DFT results

crystal  symmetry  system  method  remark  highest optical phonon frequency at Γ [cm⁻¹]  experimental value
rutile titania  -  -  AM05  without LO-TO splitting  789  highest zone-centre phonon 828 cm⁻¹ (300 K, polarised Raman)
Cs2LiSbI6  Fm-3m  at 1.5 GPa  WC  without LO-TO splitting  281  -
VN  P63/mmc  -3% biaxial strain in the (0001) plane  PBEsol  without LO-TO splitting  668  -
cinnabar mercuric telluride  -  -  PET-OMat-S+D3(BJ) (machine-learned potential)  without LO-TO splitting  167  HgTe (zinc blende, F-43m): highest zone-centre phonon 116 cm⁻¹ (film, 1.5 K, resonant Raman scattering)
TeSe  P3221  +1.6% biaxial strain in the (0001) plane  PET-OMat-S+D3(BJ) (machine-learned potential)  without LO-TO splitting  179  -
CuAu-type InGaP2  -  -  GFN1-xTB (tight binding)  without LO-TO splitting  334  InGaP2 (alloy, F-43m): highest zone-centre phonon 372 cm⁻¹ (infrared transmission)
Ge4S2SeTe  I-4m2  -  MACE-MPA-0 (machine-learned potential)  without LO-TO splitting  178  -
Cu2NiSn  F-43m  -  MACE-MPA-0 (machine-learned potential)  without LO-TO splitting  191  -
B2 ruthenium monoaluminide  -  -4.5% uniaxial strain along [001]  r2SCAN  without LO-TO splitting  338  -
Na2TaNbO6  Fm-3m  -  MACE-MPA-0 (machine-learned potential)  without LO-TO splitting  932  -
CoAl2  P-3m1  at 4 GPa  PBEsol  without LO-TO splitting  371  -
Hf2ZrTiSi4  Pm  -  PET-MAD-S 1.6 (machine-learned potential)  without LO-TO splitting  416  -